Computed values

Ti2GeO in #166
functional: r²SCAN
volume: 12.7 Å³/atom

TiMoSiGe in #25
functional: HSE06
volume: 15.2 Å³/atom

HfNbTa2Ge2 in #63, external pressure of 2.5 GPa
functional: HSE06
volume: 17.5 Å³/atom

pyrochlore Lu2Ti2O7 in Fd-3m, at 4.5 GPa
functional: r²SCAN
volume: 11.1 Å³/atom

NiBi2 in C2/m, at 1.5 GPa
functional: HSE06
volume: 22.9 Å³/atom

Na2Ag2Br3I in #123
functional: PBEsol
volume: 25.4 Å³/atom

GeSi9 in R3m
functional: PET-OMat-S (machine-learned potential)
volume: 20.7 Å³/atom

PtB in #139
functional: SevenNet-l3i5 (machine-learned potential)
volume: 13.6 Å³/atom
measured: PtB (P63/mmc): volume 9.91 Å³/atom (diffraction)

Hg3MoN4 in #31
functional: r2SCAN+rVV10
volume: 15.7 Å³/atom

Rh3CuAl4 in #123
functional: rev-vdW-DF2
volume: 13.3 Å³/atom

RbMgTlF4 in #107
functional: optB88-vdW
volume: 16.8 Å³/atom

Mg2Cd3SeTe4 in R3m, +1.6% biaxial strain in the (10-10) plane
functional: r2SCAN+rVV10
volume: 33.2 Å³/atom

L10 CoPt in #123
functional: MEAM (force field)
volume: 13.5 Å³/atom
measured: volume 13.34 Å³/atom (diffraction)

RbCuTe in #194
functional: PET-OMat-S+D3(BJ) (machine-learned potential)
volume: 29.8 Å³/atom

L12 CoPt3
functional: r2SCAN+rVV10
volume: 14.3 Å³/atom
measured: volume 14.06 Å³/atom (diffraction)

Cu2CdPbS2Se2 in C2
functional: r²SCAN
volume: 23.7 Å³/atom